First-principles data

Compound & Space group & System & Theory & Remark & Result & measured \\
\hline
Mn3Fe3Si2 & R3m, #160 & - & PBE & doubtful & cell length a 3.958 angstrom; unit-cell parameter c 19.45 angstrom & - \\
ordered InP0.5As0.5 & R3m, #160 & substitutional Pb on the In site (Pb_In) (next to 3 As and 1 P), under +3% of biaxial strain in the (0001) plane ({111} on the underlying cubic axes), 1 in 14 & PBE & - & cell length a 4.412 angstrom; unit-cell parameter c 20.84 angstrom; ⟨dNN⟩ (dopant site, 4-fold coordination) 2.773 angstrom; relative change in volume per atom 0.590 % & - \\
FeSi-type PtAl & - & substitutional Ga on the Al site (Ga_Al), 25% Ga & PBE & - & cell length a 4.929 angstrom; ⟨dNN⟩ (dopant site, 7-fold coordination) 2.644 angstrom; relative change in volume per atom 0.763 % & - \\
Nb2WCN2 & P3m1, #156 & - & PBE & - & cell length a 2.949 angstrom; unit-cell parameter c 8.637 angstrom & - \\
CoNiSi4 & P4/mmm, #123 & - & PBEsol & - & cell length a 3.775 angstrom; unit-cell parameter c 5.324 angstrom; ρ_calc 5.033 g/cm3; average nearest-neighbor distance ⟨dNN⟩ 2.301 angstrom; shortest interatomic contact 2.297 angstrom & - \\
Ge9Si & R3m & P substituting for Ge (site 8 of 9), 3.7% P & LDA & - & cell length a 3.981 angstrom; unit-cell parameter c 47.93 angstrom; ⟨dNN⟩ (dopant site, 4-fold coordination) 2.382 angstrom; relative change in volume per atom -0.030 % & - \\
NaH6Al3Se2O14 & R-3m, #166 & - & PBEsol & - & cell length a 7.057 angstrom; unit-cell parameter c 17.08 angstrom & - \\
GaSb & P3m1, #156 & - & PBEsol & - & cell length a 4.307 angstrom; unit-cell parameter c 7.097 angstrom & - \\
LiIr & P-6m2, #187 & - & PBEsol & - & cell length a 2.639 angstrom; unit-cell parameter c 4.396 angstrom; ρ_calc 12.48 g/cm3; average nearest-neighbor distance ⟨dNN⟩ 2.639 angstrom; shortest interatomic contact 2.639 angstrom & a = 2.649, c = 4.397 Å (diffraction) \\
SiO2 & C2, #5 & substitutional N on the O site (N_O) (site 4 of 5), 1 in 16 & PBE & - & cell length a 7.820 angstrom; b 12.04 angstrom; unit-cell parameter c 5.023 angstrom; ⟨dNN⟩ (dopant site, 2-fold coordination) 1.688 angstrom; relative change in volume per atom 1.755 % & - \\
alpha-Ti & - & - & PBE & - & cell length a 2.937 angstrom; unit-cell parameter c 4.646 angstrom & a = 2.95 Å (α, 298 K) \\
BiSb3SeTe5 & Cm, #8 & - & PBE+D3(BJ) & - & cell length a 7.382 angstrom; b 4.262 angstrom; unit-cell parameter c 19.91 angstrom & - \\
Si₇Ge₅N₁₆ & P1 & Ce incorporated on the Ge sublattice (site 1 of 5), 1 out of 5 & PBEsol & - & cell length a 5.806 angstrom; b 7.971 angstrom; unit-cell parameter c 8.194 angstrom; ⟨dNN⟩ (dopant site, 4-fold coordination) 2.170 angstrom; relative change in volume per atom 3.724 % & - \\
GeO2 & P43212, #96 & - & PBE & - & cell length a 5.078 angstrom; unit-cell parameter c 7.313 angstrom; ρ_calc 3.685 g/cm3; average nearest-neighbor distance ⟨dNN⟩ 1.779 angstrom; shortest interatomic contact 1.779 angstrom & a = 4.99, c = 7.06 Å (α-cristobalite type); GeO2 (amorphous): density 3.629 g/cm³ \\
PbSiGe2 & P-4m2 & As substituting for Ge, 1 in 16 & PBEsol & - & cell length a 4.158 angstrom; unit-cell parameter c 6.012 angstrom; ⟨dNN⟩ (dopant site, 4-fold coordination) 2.616 angstrom; relative change in volume per atom 0.487 % & - \\
Ge2CO2 & I-4m2, #119 & under -0.5% of biaxial strain in the (001) plane (on the ordered crystal's own axes) & PBE+D3(BJ) & - & cell length a 3.115 angstrom; unit-cell parameter c 12.61 angstrom & - \\
CsAg3S2 & C2/m, #12 & - & r2SCAN & - & cell length a 16.14 angstrom; b 4.325 angstrom; unit-cell parameter c 9.121 angstrom; ρ_calc 5.893 g/cm3; average nearest-neighbor distance ⟨dNN⟩ 2.686 angstrom; conventional unit-cell parameter β 112.9 degrees & a = 16.175, b = 4.325, c = 8.98 Å (Guinier powder X-ray diffraction, on the paper's own axes) \\
Ga4P2AsSb & R3m & - & r2SCAN & - & cell length a 4.012 angstrom; unit-cell parameter c 39.41 angstrom; ρ_calc 4.872 g/cm3; average nearest-neighbor distance ⟨dNN⟩ 2.411 angstrom; shortest interatomic contact 2.350 angstrom & - \\
Heusler VMn2Al & Fm-3m, #225 & - & PBE & doubtful & cell length a 5.812 angstrom & a = 5.897 Å \\
ordered Hf0.25Zr0.75N & Cmmm, #65 & substitutional Ti on the Hf site (Ti_Hf), 1 in 4 & r2SCAN & - & cell length a 6.457 angstrom; b 9.105 angstrom; unit-cell parameter c 3.218 angstrom; ⟨dNN⟩ (dopant site, 6-fold coordination) 2.239 angstrom; relative change in volume per atom -0.860 % & - \\
WMoSeTe3 & P3m1, #156 & substitutional Sb on the Te site (Sb_Te) (site 2 of 3), 1 in 12 & rev-vdW-DF2 & - & cell length a 3.485 angstrom; unit-cell parameter c 13.59 angstrom; ⟨dNN⟩ (dopant site, 3-fold coordination) 2.780 angstrom; relative change in volume per atom -1.083 % & - \\
Ge7Si5 & Cm & Bi substituting for Ge (site 4 of 7), 1 in 21 & r2SCAN & - & cell length a 14.67 angstrom; b 3.970 angstrom; unit-cell parameter c 9.422 angstrom; ⟨dNN⟩ (dopant site, 4-fold coordination) 2.662 angstrom; relative change in volume per atom 2.202 % & - \\
NbCo2 & Fd-3m, #227 & substitutional vanadium on the Nb site, 1 in 8 & PBEsol & - & cell length a 6.613 angstrom; ⟨dNN⟩ (dopant site, 16-fold coordination) 2.739 angstrom; relative change in volume per atom -1.137 % & - \\
Mg4Ge4SN7 & P1, #1 & middle pair & PBEsol & - & cell length a 7.842 angstrom; b 7.841 angstrom; unit-cell parameter c 8.598 angstrom; minimum S–S separation 4.683 angstrom & - \\
NiAs-type NiBi & - & - & PBEsol & - & cell length a 4.105 angstrom; unit-cell parameter c 5.169 angstrom; ρ_calc 11.78 g/cm3; average nearest-neighbor distance ⟨dNN⟩ 2.642 angstrom; shortest interatomic contact 2.585 angstrom & a = 4.078, c = 5.371 Å (NiAs type) \\
HfSn2Se6 & C2/m & - & PBE+D3(BJ) & - & cell length a 13.96 angstrom; b 3.795 angstrom; unit-cell parameter c 8.844 angstrom & - \\
Cu2GaAlSe4 & I-4, #82 & - & PBEsol & - & cell length a 5.563 angstrom; unit-cell parameter c 11.05 angstrom & - \\
Li2RhGa & F-43m, #216 & - & PBEsol & - & cell length a 5.948 angstrom & a = 6.032 Å (diffraction) \\
AlCu & R-3m, #166 & substitutional Sn on the Al site (Sn_Al), 1 in 16 & PBEsol & - & cell length a 2.782 angstrom; unit-cell parameter c 12.20 angstrom; ⟨dNN⟩ (dopant site, 12-fold coordination) 2.768 angstrom; relative change in volume per atom 2.234 % & - \\
HfZrS3Te & P3m1 & As substituting for S (site 3 of 3), 8.33% As & PBE+D3(BJ) & - & cell length a 3.668 angstrom; unit-cell parameter c 11.85 angstrom; ⟨dNN⟩ (dopant site, 3-fold coordination) 2.676 angstrom; relative change in volume per atom -1.170 % & - \\
CoAgAl2 & P4/mmm & under -3% of biaxial strain in the (001) plane (on the ordered crystal's own axes) & PBEsol & - & cell length a 2.764 angstrom; unit-cell parameter c 7.020 angstrom & - \\
AlInN2 & P3m1 & O substituting for N (site 2 of 6), 1 in 24 & PBE+D3(BJ) & - & cell length a 3.046 angstrom; unit-cell parameter c 16.07 angstrom; ⟨dNN⟩ (dopant site, 6-fold coordination) 2.274 angstrom; relative change in volume per atom 0.643 % & - \\